Simulation summary

Crystal	Space group	System	experiment	Method	Bulk elastic modulus [GPa]
wurtzite cadmium selenide	P6_3mc	-	bulk modulus 53.2 GPa (ultrasonics)	r2SCAN+rVV10	54
yttrium gallium garnet (Y3Ga5O12)	-	-	bulk modulus 175 GPa (garnet, single crystal, from measured elastic constants, Brillouin scattering)	BLYP	144
alpha-boron suboxide	-	-	bulk modulus 221 GPa (ceramic, 298 K, with <1% B2O3, extrapolated to zero porosity)	vdW-DF3-opt2	231
manganese metasilicate clinopyroxene	-	-	bulk modulus 102 GPa (clinopyroxene P21/c)	BLYP	116
cubic yttrium hexaboride	Pm-3m	-	bulk modulus 165.9 GPa (cubic CaB6-type, 300 K, synchrotron X-ray diffraction in diamond anvil cell)	MS2	181
cubic tantalum metal	Im-3m	-	bulk modulus 200 GPa (298 K, isothermal)	r2SCAN+D4	205
skutterudite rhodium triantimonide	-	-	bulk modulus 95 GPa (skutterudite)	HSE06	102
tongbaite (chrome carbide)	-	-	bulk modulus 292 GPa (powder, synchrotron XRD in a diamond anvil cell to 44.5 GPa)	r2SCAN+rVV10	242
α-tin	Fd-3m	-	bulk modulus 42.6 GPa (α (diamond cubic))	optB88-vdW	37
scheelite-type zirconium germanate	-	-	bulk modulus 238 GPa	PBE0	232
YCrO4	I41/amd	-	bulk modulus 136 GPa (zircon, powder, 300 K, high-pressure XRD)	PBE0	135
A7 antimony	-	-	bulk modulus 42 GPa (298 K)	rev-vdW-DF2, Reuss's bound, as under hydrostatic pressure	35
orthorhombic chromium(III) oxychloride	Pmmn	-	bulk modulus 29 GPa (orthorhombic FeOCl-type layered ambient phase, single crystal, single-crystal x-ray diffraction in diamond anvil cell)	r2SCANh	37
manganese(II) orthosilicate olivine	-	-	bulk modulus 127.88 GPa (olivine, single crystal, 298 K, isothermal, Hill average of single-crystal constants, resonance)	rev-vdW-DF2	121
hcp thulium	P6_3/mmc	-	bulk modulus 44.5 GPa (CRC handbook value)	B3LYP	44
tetragonal rutile stannic oxide	-	-	bulk modulus 203 GPa (rutile)	PBE0	212
zircon-type lutetium orthophosphate	I4_1/amd	-	bulk modulus 169.3 GPa (Hill average of elastic constants measured by Brillouin scattering)	r2SCAN, Reuss's bound at 300 K	152
C15 Cr2Nb	Fd-3m	-	bulk modulus 229.4 GPa (experiment quoted from Chu et al. 1995)	rVV10	227
KCN	Pmmn	-	KCN (cubic, Fm-3m): bulk modulus 14.3 GPa (single crystal, 298 K, derived from single-crystal elastic constants)	r2SCAN	18
uvarovite (Cr2Ca3Si3O12)	-	-	bulk modulus 162 GPa (uvarovite, adiabatic)	vdW-DF2	140
bertrandite (Be4Si2O9H2)	-	-	bulk modulus 70 GPa (bertrandite, single crystal, isothermal, static compression)	PBE0	78
hcp zinc	P6_3/mmc	-	bulk modulus 58 GPa	HSE06	67
Bi4Si3O12	I-43d	-	-	PBE+D3	66
BiMn2O5	Pbam	-	bulk modulus 138 GPa (synchrotron powder XRD in diamond anvil cell)	PBE0	141
monoclinic zinc tungstate	-	-	bulk modulus 153 GPa (ultrasonic velocities)	rVV10	147
α-magnesium bismuthide	-	after r2SCAN+rVV10 structural relaxation	bulk modulus 37 GPa (trigonal CaAl2Si2-type, 300 K, equation of state fit to powder XRD)	RPA	44
CaCu5-type lanthanum pentanickel	P6/mmm	-	bulk modulus 137.4 GPa (ultrasound)	HSE06	111
orthorhombic osmium diboride	-	-	bulk modulus 343 GPa (equation of state)	r2SCAN+rVV10	329
table salt	-	-	bulk modulus 25 GPa (cubic, polycrystal, 293 K)	LAK	32
alpha-aluminium oxide	-	-	bulk modulus 239 GPa (powder, X-ray diffraction under hydrostatic compression)	BLYP	223
PbBrF	P4/nmm	-	-	r2SCAN+rVV10, Reuss's bound, as under hydrostatic pressure	46
orthoferrosilite (ferrous metasilicate)	-	-	bulk modulus 101 GPa (ferrosilite (orthorhombic pyroxene), single crystal, 298 K, adiabatic)	r2SCAN0	97